Calculated properties

PBEsol, harmonic gives Ag1 F5 Ti1 in Imm2 a softest optical mode frequency at q = 0 in GGA-PBEsol (negative if unstable) of -91 cm^-1, a highest Γ-point phonon frequency without LO-TO splitting (PBEsol) of 704 cm^-1, a lowest phonon frequency at cell-doubling q-points (PBEsol, negative if imaginary) of -81 cm^-1, a largest imaginary phonon frequency from PBEsol (shown as negative, 0 if none) of -91 cm^-1 and a PBEsol highest phonon frequency ω_max of 734 cm^-1.

PBEsol, harmonic gives Cs2TeO3 in P31m a softest optical mode frequency at q = 0 in GGA-PBEsol (negative if unstable) of 20 cm^-1, a highest Γ-point phonon frequency without LO-TO splitting (PBEsol) of 706 cm^-1, a lowest phonon frequency at cell-doubling q-points (PBEsol, negative if imaginary) of 24 cm^-1, a largest imaginary phonon frequency from PBEsol (shown as negative, 0 if none) of 0 cm^-1, a PBEsol highest phonon frequency ω_max of 720 cm^-1 and an average phonon frequency (PBEsol) of 209 cm^-1.

PBEsol, harmonic predicts that LiScHfO4 in I-4m2 has a softest optical mode frequency at q = 0 in GGA-PBEsol (negative if unstable) of 159 cm^-1, a highest Γ-point phonon frequency without LO-TO splitting (PBEsol) of 577 cm^-1, a lowest phonon frequency at cell-doubling q-points (PBEsol, negative if imaginary) of 72 cm^-1, a largest imaginary phonon frequency from PBEsol (shown as negative, 0 if none) of 0 cm^-1, a PBEsol highest phonon frequency ω_max of 782 cm^-1 and an average phonon frequency (PBEsol) of 355 cm^-1.

PBEsol, harmonic predicts that Au1 Br3 Rb1 in I4/mmm has a softest optical mode frequency at q = 0 in GGA-PBEsol (negative if unstable) of 12 cm^-1, a highest Γ-point phonon frequency without LO-TO splitting (PBEsol) of 235 cm^-1, a lowest phonon frequency at cell-doubling q-points (PBEsol, negative if imaginary) of 14 cm^-1, a largest imaginary phonon frequency from PBEsol (shown as negative, 0 if none) of 0 cm^-1, a PBEsol highest phonon frequency ω_max of 236 cm^-1 and an average phonon frequency (PBEsol) of 79 cm^-1.

PBEsol, harmonic gives O3 Ra1 Rh1 in P6₃/mmc a softest optical mode frequency at q = 0 in GGA-PBEsol (negative if unstable) of -9 cm^-1, a highest Γ-point phonon frequency without LO-TO splitting (PBEsol) of 620 cm^-1, a lowest phonon frequency at cell-doubling q-points (PBEsol, negative if imaginary) of -30 cm^-1, a largest imaginary phonon frequency from PBEsol (shown as negative, 0 if none) of -30 cm^-1 and a PBEsol highest phonon frequency ω_max of 626 cm^-1.

PBEsol, harmonic predicts that Tl2PdSnSe4 in I4/mcm (element: Tl) has a softest optical mode frequency at q = 0 in GGA-PBEsol (negative if unstable) of 17 cm^-1, a highest Γ-point phonon frequency without LO-TO splitting (PBEsol) of 252 cm^-1, a lowest phonon frequency at cell-doubling q-points (PBEsol, negative if imaginary) of 11 cm^-1, a largest imaginary phonon frequency from PBEsol (shown as negative, 0 if none) of 0 cm^-1, a PBEsol highest phonon frequency ω_max of 257 cm^-1 and an average phonon frequency (PBEsol) of 108 cm^-1.

PBEsol, harmonic gives Br1 Cl1 Pt1 in P1̄ a softest optical mode frequency at q = 0 in GGA-PBEsol (negative if unstable) of 33 cm^-1, a highest Γ-point phonon frequency without LO-TO splitting (PBEsol) of 327 cm^-1, a lowest phonon frequency at cell-doubling q-points (PBEsol, negative if imaginary) of -28 cm^-1, a largest imaginary phonon frequency from PBEsol (shown as negative, 0 if none) of -28 cm^-1 and a PBEsol highest phonon frequency ω_max of 340 cm^-1.

PBEsol, harmonic predicts that Ac1 Lu1 O6 W1 in P6₃22 has a softest optical mode frequency at q = 0 in GGA-PBEsol (negative if unstable) of 57 cm^-1, a highest Γ-point phonon frequency without LO-TO splitting (PBEsol) of 775 cm^-1, a lowest phonon frequency at cell-doubling q-points (PBEsol, negative if imaginary) of 13 cm^-1, a largest imaginary phonon frequency from PBEsol (shown as negative, 0 if none) of 0 cm^-1, a PBEsol highest phonon frequency ω_max of 775 cm^-1 and an average phonon frequency (PBEsol) of 328 cm^-1.

PBEsol, harmonic predicts that RbCdP in P63/mmc (element: Rb) has a softest optical mode frequency at q = 0 in GGA-PBEsol (negative if unstable) of 44 cm^-1, a highest Γ-point phonon frequency without LO-TO splitting (PBEsol) of 272 cm^-1, a lowest phonon frequency at cell-doubling q-points (PBEsol, negative if imaginary) of 27 cm^-1, a largest imaginary phonon frequency from PBEsol (shown as negative, 0 if none) of 0 cm^-1, a PBEsol highest phonon frequency ω_max of 322 cm^-1 and an average phonon frequency (PBEsol) of 128 cm^-1.

PBEsol, harmonic predicts that Cs1 Pa1 Se3 in P6₃/mmc (element: Cs) has a softest optical mode frequency at q = 0 in GGA-PBEsol (negative if unstable) of 7 cm^-1, a highest Γ-point phonon frequency without LO-TO splitting (PBEsol) of 270 cm^-1, a lowest phonon frequency at cell-doubling q-points (PBEsol, negative if imaginary) of 11 cm^-1, a largest imaginary phonon frequency from PBEsol (shown as negative, 0 if none) of 0 cm^-1, a PBEsol highest phonon frequency ω_max of 270 cm^-1 and an average phonon frequency (PBEsol) of 97 cm^-1.

PBEsol, harmonic gives Ga13 Sc5 in Cmmm a softest optical mode frequency at q = 0 in GGA-PBEsol (negative if unstable) of 48 cm^-1, a highest Γ-point phonon frequency without LO-TO splitting (PBEsol) of 269 cm^-1, a lowest phonon frequency at cell-doubling q-points (PBEsol, negative if imaginary) of 25 cm^-1, a largest imaginary phonon frequency from PBEsol (shown as negative, 0 if none) of 0 cm^-1, a PBEsol highest phonon frequency ω_max of 270 cm^-1 and an average phonon frequency (PBEsol) of 157 cm^-1.

PBEsol, harmonic gives LaIr3Ge2 in P6/mmm (element: La) a softest optical mode frequency at q = 0 in GGA-PBEsol (negative if unstable) of 48 cm^-1, a highest Γ-point phonon frequency without LO-TO splitting (PBEsol) of 272 cm^-1, a lowest phonon frequency at cell-doubling q-points (PBEsol, negative if imaginary) of -26 cm^-1, a largest imaginary phonon frequency from PBEsol (shown as negative, 0 if none) of -26 cm^-1 and a PBEsol highest phonon frequency ω_max of 302 cm^-1.

PBEsol, harmonic gives celestine (SrSO₄) in Pnma a softest optical mode frequency at q = 0 in GGA-PBEsol (negative if unstable) of -35 cm^-1, a highest Γ-point phonon frequency without LO-TO splitting (PBEsol) of 1219 cm^-1, a lowest phonon frequency at cell-doubling q-points (PBEsol, negative if imaginary) of -17 cm^-1, a largest imaginary phonon frequency from PBEsol (shown as negative, 0 if none) of -35 cm^-1 and a PBEsol highest phonon frequency ω_max of 1237 cm^-1. In experiments on it, the highest zone-centre phonon is 1190 cm⁻¹ (295 K, Raman spectroscopy).

PBEsol, harmonic predicts that Cl3 Lu1 in P6₃/mmc has a softest optical mode frequency at q = 0 in GGA-PBEsol (negative if unstable) of -54 cm^-1, a highest Γ-point phonon frequency without LO-TO splitting (PBEsol) of 287 cm^-1, a lowest phonon frequency at cell-doubling q-points (PBEsol, negative if imaginary) of -53 cm^-1, a largest imaginary phonon frequency from PBEsol (shown as negative, 0 if none) of -54 cm^-1 and a PBEsol highest phonon frequency ω_max of 287 cm^-1.

PBEsol, harmonic gives Cu2 Li8 O5 in I4/m a softest optical mode frequency at q = 0 in GGA-PBEsol (negative if unstable) of 154 cm^-1, a highest Γ-point phonon frequency without LO-TO splitting (PBEsol) of 629 cm^-1, a lowest phonon frequency at cell-doubling q-points (PBEsol, negative if imaginary) of 91 cm^-1, a largest imaginary phonon frequency from PBEsol (shown as negative, 0 if none) of 0 cm^-1, a PBEsol highest phonon frequency ω_max of 710 cm^-1 and an average phonon frequency (PBEsol) of 372 cm^-1.

PBEsol, harmonic predicts that Ag1 As1 Ba1 in P6₃/mmc (element: Ba) has a softest optical mode frequency at q = 0 in GGA-PBEsol (negative if unstable) of 65 cm^-1, a highest Γ-point phonon frequency without LO-TO splitting (PBEsol) of 168 cm^-1, a lowest phonon frequency at cell-doubling q-points (PBEsol, negative if imaginary) of 37 cm^-1, a largest imaginary phonon frequency from PBEsol (shown as negative, 0 if none) of 0 cm^-1, a PBEsol highest phonon frequency ω_max of 194 cm^-1 and an average phonon frequency (PBEsol) of 103 cm^-1.